First-principles data

karrooite (MgTi2O5) (Cmcm), on the r2SCAN structure; HISS; computed band gap 5.29 eV [experiment: band gap = 3.6 eV (298 K)]
gamma-CuI; rVV10; computed band gap 0.87 eV [experiment: band gap = 3.0 eV (approximate)]
orthorhombic SrZrO3 (Pnma, #62), on the r2SCAN structure; B3LYP; computed band gap 5.68 eV
triclinic TlSbS2; r²SCAN0; computed band gap 2.97 eV [experiment: band gap = 1.56 eV (300 K, indirect, reflectivity)]
antifluorite Na2Te, on the r2SCAN+rVV10 structure; HSE06; computed band gap 2.90 eV
K2PdSe10 (Pbam); r²SCAN0; computed band gap 2.65 eV
In(OH)3 (R-3, #148); r²SCANh; computed band gap 4.48 eV [experiment: In(OH)3 (Im-3): band gap = 5.17 eV]
NbBr5 (P-1, #2), on the r2SCAN+rVV10 structure; LAK; computed band gap 1.84 eV [experiment: NbBr5 (phase not stated): band gap = 2.0 eV]
EuMg2Sb2 (P-3m1), on the r2SCAN+rVV10 structure; PBE0; computed band gap 1.65 eV
xenotime YPO4 (I41/amd, #141); PBE0; computed band gap 8.62 eV [experiment: optical gap = 8.55 eV (powder, 7 K, exciton peak in VUV luminescence excitation spectrum)]
TlBiTe2 (R-3m, #166), on the r2SCAN+rVV10 structure; HSE06; computed band gap 0.67 eV
Rb3Ta2AsS11 (Cc, #9), on the r2SCAN+rVV10 structure; DD-r²SCANH with spin-orbit coupling; computed band gap 3.34 eV [experiment: optical gap = 2.21 eV (powder, electronic absorption spectroscopy)]